In experiments on Be3N2 (Ia-3), the volume is 6.75 Å³/atom (diffraction). At the r²SCAN+rVV10 level, beta-Be3N2 shows a V/N of 6.8 Å^3/atom.
At the r2SCAN level, ScZr2CS2 [R-3m] shows a V/N of 16.2 Å^3/atom.
According to r2SCAN, Li5PSe [R3m] has a V/N of 15.4 Å^3/atom.
At the HSE06 level, Cs4Fe2O3Te2 [P-3m1] shows a V/N of 34.3 Å^3/atom.
When KC2N3 (P21/c) is measured, the volume is 15.18 Å³/atom (diffraction). At the r2SCAN level, KC2N3 [Imm2] shows a V/N of 23.7 Å^3/atom.
At the PBE level, schreibersite (Fe3P) shows a V/N of 11.2 Å^3/atom.
When Li2ZrF6 (P-31m) is measured, the volume is 11.09 Å³/atom (diffraction). According to PBE, trigonal Li2ZrF6 has a V/N of 11.6 Å^3/atom.
At the r²SCAN+U level, LiVF3 [Cmc21] shows a V/N of 11.4 Å^3/atom.
At the LDA level, Y2AlGe2 [Immm] shows a V/N of 20.2 Å^3/atom.
At the r²SCAN+U level, NiAlO2(OH) [Cmc21] shows a V/N of 8.4 Å^3/atom.
At the r²SCANh level, BaLu2ZnO5 [P4mm] shows a V/N of 14.2 Å^3/atom.
According to r²SCAN+rVV10, K3TiS4 [P3] has a V/N of 28.5 Å^3/atom.